First-principles data

Within r2SCAN, VFe6Ge [R3m] is found to have a bulk modulus B of 159 GPa. Within DD-RSH-CAM with spin-orbit coupling, AlBiTeCl₄ [I-4] is found to have a theoretical VBM–CBM gap of 2.4 eV. Within anisotropic Eliashberg theory in r2SCAN, ThYAs₂ [R-3m] is found to have a superconducting transition temperature from anisotropic Eliashberg theory with the r2SCAN functional of 0.0 K. Within r2SCAN, InZnTi₂ [P4/mmm] is found to have an rms electron velocity at the Fermi level of 5.52 10⁵ m/s, an unscreened plasma frequency along a of 4.00 eV, a plasma frequency ωp along b of 4.00 eV and an ωp (E ∥ c) of 2.01 eV. Within r2SCAN, Mo₂V₂MgS₈ [Imm2] is found to have a D_calc of 3.92 g/cc, an energy relative to competing phases of 118 meV/atom and a cohesive energy of 4.59 eV per atom. Within ensemble Monte Carlo (on r2SCAN's valleys corrected by HSE06), BeAg₂SiSe₄ [I-4] is found to have an average electron transit velocity for the first 50 nm traveled in a 100 kV/cm field of 2.82 10⁷ cm/s and an electron drift velocity under an applied field of 100 kV/cm of 1.07 10⁷ cm/s. ZnBeSi₂P₄ [I-4] was studied in G0W0 with spin-orbit coupling, where its theoretical VBM–CBM gap equals 2.1 eV. thortveitite-type In2Ge2O7 [C2/m] was studied in AMSET without the carriers' screening of phonons (r2SCAN's bands fitted to HSE06's, with spin-orbit coupling), where its polar optical phonon (POP) fraction of intrinsic electron scattering at 900 K equals 99 %, its AMSET peak σS² along the most favourable axis divided by σS² along the least favourable axis at equal n-type doping and 900 K equals 1.1, its maximum n-type power factor along the best axis at 900 K (AMSET) equals 1.5 μW/(cm K²), its electrical conductivity σ calculated with AMSET for 10¹⁹ cm⁻³ electron doping at 900 K equals 11 S/cm and its AMSET-calculated mobility at 900 K for an electron concentration of 10¹⁹ cm⁻³ equals 7 cm²/(V s). a (101)-oriented Nb₂Si surface [I4/mcm] was studied in r2SCAN, where its E_surf equals 2.5 J m⁻². Within r2SCAN, Ti₁₀Ge₃As₃ [P-62m] is found to have a ΔEf of -0.9 eV per atom. MoZnTeO₆ [P2₁2₁2] was studied in r2SCAN+rVV10, where its ΔEf equals -1.7 eV per atom. Within HSE06, ZnSrO₂ [Pmc2₁] is found to have an ε_inf of 3.52, a lowest zone-centre optical mode frequency of 107 cm^-1 and a max. Gamma-point phonon frequency (incl. LO/TO splitting) of 621 cm^-1. Measurements on Sc2O3 (Ia-3) find a thermal conductivity of 16.5 W/(m K) (295 K). Within Boltzmann equation in the hybrid HSE06, Sc₂O₃ [R-3c] is found to have an off-diagonal fraction κOD/κL at 300 K from phonon Boltzmann transport at the HSE06 level of 3.17 %, a κL,max/κL,min at 300 K (HSE06, BTE) of 1.01, a lattice contribution to the thermal conductivity at 300 K, minimized over direction (Boltzmann equation, HSE06 hybrid functional) of 15.49 W m-1 K-1, a mean relative phonon linewidth at 300 K (HSE06) of 1.4 % and a mean phonon thermal conductivity at 300 K from Boltzmann transport with the HSE06 hybrid functional of 15.55 W m-1 K-1. The (11-20) face of chlormanganokalite (MnK₄Cl₆) was studied in r2SCAN, where its ionization potential equals 5.0 eV. Within r2SCAN+rVV10, CdYCsSe₃ [Cmcm] (temperature: 600) is found to have a maximum directional lattice thermal conductivity at 600 K from the Boltzmann transport equation with r2SCAN of 0.99 W m-1 K-1, an average lattice thermal conductivity κL at 600 K without isotope scattering (Boltzmann transport equation, r2SCAN) of 0.69 W m-1 K-1, a τ_4ph⁻¹/τ_tot⁻¹ for heat-carrying modes (r2SCAN-BTE, T = 600 K) of 24.8 %, a Λ50 at 600 K (phonon BTE, r2SCAN) of 4.4 nm, a r2SCAN-BTE κl ∥ a at 600 K of 0.99 W m-1 K-1 and a b-axis κl at T = 600 K obtained by solving the BTE with the r²SCAN functional of 0.34 W m-1 K-1. Ti₃Ge [I-4] was studied in r2SCAN, where its ΔEf equals -0.5 eV per atom. When C4N4Te (P212121) is measured, the volume is 16.72 Å³/atom (173 K, diffraction). C₄N₄Te [P2₁2₁2₁] was studied in r2SCAN, where its average volume per atom equals 18 Å³ per atom. Experiment gives In6S7 (P21/m) a band gap of 0.75 eV (intrinsic dark conductivity). In₆S₇ [P2₁/m] was studied in HSE06, where its theoretical VBM–CBM gap equals 0.8 eV. Within Boltzmann equation in r2SCAN+U, V₂TiO₄ [Cmmm] (temperature: 300) is found to have a mean phonon Γ/ω at 300 K (r2SCAN+U BTE) of 4.02 % and a relative contribution of phonon coherences to the lattice thermal conductivity at 300 K (BTE, r2SCAN+U) of 2.69 %. Experimentally, ZnAs (Pbca) has a thermal conductivity of 2 W/(m K) (295 K, total conductivity measured at 2-400 K). ZnAs [Pbca] was studied in r2SCAN, where its r2SCAN-BTE κl ∥ a at 300 K equals 2.88 W m-1 K-1, its b-axis κl at T = 300 K obtained by solving the BTE with the r²SCAN functional equals 3.57 W m-1 K-1, its r2SCAN BTE lattice thermal conductivity along c at 300 K equals 3.47 W m-1 K-1, its Λ50 at 300 K (phonon BTE, r2SCAN) equals 86.9 nm, its average lattice thermal conductivity κL at 300 K without isotope scattering (Boltzmann transport equation, r2SCAN) equals 3.33 W m-1 K-1 and its τ_4ph⁻¹/τ_tot⁻¹ for heat-carrying modes (r2SCAN-BTE, T = 300 K) equals 8.1 %. Ga₅CuS₈ [C2] was studied in Boltzmann equation in r2SCAN, where its r2SCAN coherence fraction κC/(κP + κC) at 300 K equals 0.99 %, its highest-to-lowest directional ratio of lattice thermal conductivity κl at 300 K obtained by solving the BTE with r2SCAN force constants equals 1.27, its smallest eigenvalue of the κL tensor at 300 K (r2SCAN-BTE) equals 9.71 W m-1 K-1, its mean relative phonon linewidth at 300 K (r2SCAN) equals 1.0 % and its r2SCAN BTE lattice thermal conductivity at 300 K, averaged over x, y and z equals 10.65 W m-1 K-1. Within vdW-DF-cx, CuRh₅ [P-3m1] is found to have a D_calc of 12.01 g/cc, an energy relative to competing phases of 26 meV/atom and a D(EF) of 1.18 per eV per atom. ordered HgTe₀.₇₅S₀.₂₅ [P-43m] (temperature: 300) was studied in Boltzmann equation in the hybrid HSE06 (remark: without scattering by electrons), where its mean phonon thermal conductivity at 300 K from Boltzmann transport with the HSE06 hybrid functional equals 0.39 W m-1 K-1, its lattice contribution to the thermal conductivity at 300 K, minimized over direction (Boltzmann equation, HSE06 hybrid functional) equals 0.387 W m-1 K-1 and its κL,max/κL,min at 300 K (HSE06, BTE) equals 1.00. Within HSE06, Bi₃Ba₅O [I4/mcm] is found to have a theoretical VBM–CBM gap of 0.4 eV.